Calculated properties

According to r²SCAN, ordered Hf0.5Zr0.5Ge2 in C2/m, #12 (periodic 2/2 multilayer) has a ΔE_f of -0.6 eV atom⁻¹.
At the SCAN level, Ni2BC in Amm2, #38 (periodic 1/1 multilayer) shows a D(E) averaged from about 0.4 eV below to about 0.4 eV above E_F of 0.462 states/eV per atom.
According to GGA-PBEsol, AlGaS2Te in Pmm2, #25 (periodic 2/2 multilayer) (remark: doubtful) has an electron effective mass of 0.45 m_0.
When ZrS (P4/nmm) is measured, the volume is 19.88 Å³/atom (diffraction). At the GGA-PBEsol level, ZrS in P63/mmc, #194 shows a cell volume per atom of 17 A^3/atom.
According to PBEsol+DMFT, NbMo2Co3 in P-6m2, #187 has a highest long-lived on-site d-electron moment in the paramagnetic (PM) phase of 0.381 Bohr magnetons, a highest instantaneous on-site magnetic moment of the d electrons of 1.765 Bohr magnetons and a quasiparticle mass renormalization of 1.569.
According to GGA-PBEsol, Mn2CoNiSi2 in P21/c (2 + 2 superlattice) has a net magnetic moment μ of 1.0 μB/atom.
According to r²SCAN, Mo2W2Ir2PtAg in Pm (2 + 2 superlattice) has a calculated VBM–CBM gap of 0.0 eV.
At the TASK level, CdHgMg4S2Te3Se in Cm, #8 (periodic 2/2 multilayer) shows an electron effective mass of 0.24 m_0.
According to EAM (force field), Ta3Ni2 in I4/mmm, #139 has an incompressibility of 138 GPa.
According to HISS, ordered Mg0.5Zn0.5S in P3m1, #156 (periodic 1/1 multilayer) has a hole effective mass m_h* harmonically averaged over directions of 0.544 m_0, a shear modulus (VRH average) of 27.14 GPa, an E_Hill of 72.13 GPa, a Poisson's ratio (Voigt–Reuss–Hill average) of 0.329, a longitudinal sound velocity v_l (polycrystalline) of 5.923 km/s and a S-wave velocity of the polycrystalline material of 2.991 km/s.
At the GGA-PBEsol level, HfSnPb in Amm2 (1 + 1 superlattice) shows a ΔE_f of -0.1 eV atom⁻¹.
According to SevenNet-l3i5 (machine-learned potential), NbIn in R-3m has a cell volume per atom of 21 A^3/atom.
At the PET-OMat-S (machine-learned potential) level, RuNiAu2 in P4mm, #99 shows a C44 of 41.31 GPa, a Γ-point frequency of the computational cell's topmost phonon branch of 244.1 cm⁻¹, a Poisson's ratio (Voigt–Reuss–Hill average) of 0.376, a longitudinal sound velocity v_l (polycrystalline) of 3.874 km/s, a S-wave velocity of the polycrystalline material of 1.727 km/s and a θ_D from the mean sound velocity of 234.8 K.
At the WC level, ScAlTe2 in P-6m2, #187 (periodic 2/2 multilayer) shows a D(E) averaged from about 0.4 eV below to about 0.4 eV above E_F of 0.488 states/eV per atom.
At the PBEsol+SOC level, Sr2Pd4ZnGe3 in P-4m2, #115 shows a D(E) averaged from about 0.4 eV below to about 0.4 eV above E_F of 0.526 states/eV per atom.
At the GGA-PBEsol level, MnCrB2 in P2/c, #13 (periodic 2/2 multilayer) shows a D(E) averaged from about 0.4 eV below to about 0.4 eV above E_F of 0.862 states/eV per atom, a spin polarization ratio near the Fermi energy of 14.00 % and a maximum site-projected spin moment of 0.725 Bohr magnetons.